At the DFT (r2SCAN) level, Pb$_{3}$Sn$_{3}$Se$_{2}$Te$_{4}$ (C2/m) shows a volume of 32.0 Å³ per atom.

According to DFT (r2SCAN), MgGa2Te4 (P-42m) has a volume of 32.5 Å³ per atom.

At the MACE-MPA-0 (machine-learned potential) level, the V-Ni-Ga compound V$_{4}$NiGa (Cmmm) shows a volume of 13.4 Å³ per atom.

At the r2SCAN+D3(BJ) level, Na2ZrO3 (C2/c) shows a volume of 14.7 Å³ per atom.

According to DFT (r2SCAN), BiSbV$_{2}$O$_{8}$ (P2) has a volume of 16.1 Å³ per atom.

At the DFT (r2SCAN) level, KBa2AsO5 (Immm) shows a volume of 16.1 Å³ per atom.

At the rVV10 level, IBr3 (P-1) (at 1 GPa) shows a volume of 32.7 Å³ per atom.

According to PET-OMAD-S (machine-learned potential), In6PAs4Sb (Pmm2) has a volume of 28.7 Å³ per atom.

At the DFT (PBEsol) level, Cd3Zn2Se4Te (Cm) shows a volume of 26.8 Å³ per atom.

At the hybrid DFT (HSE06) level, W$_{2}$GeP (P4mm) shows a volume of 14.4 Å³ per atom.

At the DFT (r2SCAN) level, the tin selenide SnSe$_{2}$ (Fdd2) shows a volume of 32.5 Å³ per atom. When SnSe2 (P-3m1) is measured, the volume is 25.74 Å³/atom (diffraction).

According to optPBE-vdW, Ba3NBi (P63/mmc) has a volume of 34.5 Å³ per atom.

According to DFT (r2SCAN), Na$_{2}$Mg$_{2}$AsBi (P4mm) has a volume of 25.7 Å³ per atom.

According to r2SCAN+SOC, the Mg-Lu-Zr compound Mg$_{2}$Lu$_{2}$Zr (I4/mmm) has a volume of 25.1 Å³ per atom.

At the r2SCAN+rVV10 level, kesterite Cu$_{2}$ZnSnSe$_{4}$ (I-4) shows a volume of 22.8 Å³ per atom. Measurements on Cu2ZnSnSe4 (I-42m) find a volume of 22.93 Å³/atom (diffraction).

According to HISS, the tantalum silicide Ta$_{2}$Si (I4/mcm) (+1.2% [100] uniaxial strain) has a volume of 15.9 Å³ per atom.

At the HISS level, W$_{2}$Mo$_{2}$Si$_{5}$Ge$_{3}$ (I4mm) shows a volume of 13.7 Å³ per atom.

At the PET-OMAD-S (machine-learned potential) level, the Mo-Au compound MoAu (P2$_{1}$/m) shows a volume of 16.4 Å³ per atom.

According to DFT (r2SCAN), Li$_{3}$MoO$_{3}$F$_{3}$ (R3) has a volume of 10.2 Å³ per atom.

At the MACE-MPA-0 (machine-learned potential) level, CaCoOS (Cmc2$_{1}$) shows a volume of 16.9 Å³ per atom.

According to N12, the titanium telluride TiTe$_{2}$ (Pbcn) has a volume of 25.5 Å³ per atom. Experimentally, TiTe2 (P-3m1) has a volume of 26.76 Å³/atom (diffraction).

At the PET-OMat-S (machine-learned potential) level, the Nb-Mo compound Nb$_{5}$Mo (Cmmm) shows a volume of 17.8 Å³ per atom.

According to r2SCAN+SOC, the tin lead silicide Sn$_{2}$PbSi$_{5}$ (P-42m) (-0.75% [001] uniaxial strain) has a volume of 25.6 Å³ per atom.

According to Stillinger-Weber (force field), CdZn3Se2Te2 (R3m) has a volume of 26.7 Å³ per atom.

At the DFT (PBEsol) level, the mercury lead selenide HgPbSe$_{2}$ (P-4m2) (+1% (110) biaxial strain) shows a volume of 33.7 Å³ per atom.

According to r2SCAN+rVV10, the Ti-Au-Zn compound TiAuZn (P4mm) has a volume of 15.8 Å³ per atom.

According to DFT (r2SCAN), Y$_{6}$Sb$_{3}$AsSe$_{2}$ (C2) has a volume of 27.1 Å³ per atom.

At the DFT (PBEsol) level, SrIrNi (Imma) shows a volume of 17.4 Å³ per atom.

At the CHGNet 0.3.0 (machine-learned potential) level, BaSi$_{6}$N$_{8}$O (Imm2) (-2.4% (001) biaxial strain) shows a volume of 11.8 Å³ per atom.

According to hybrid DFT (HSE06), PtCoZnGa (F-43m) (remark: not the ground state) has a volume of 13.9 Å³ per atom.

According to hybrid DFT (HSE06), Cd$_{2}$GeO$_{4}$ (C2/m) has a volume of 11.8 Å³ per atom. When Cd2GeO4 (Pnma) is measured, the volume is 13.54 Å³/atom (diffraction).

According to hybrid DFT (HSE06), the lithium silver sulfide LiAgS (F-43m) has a volume of 17.9 Å³ per atom.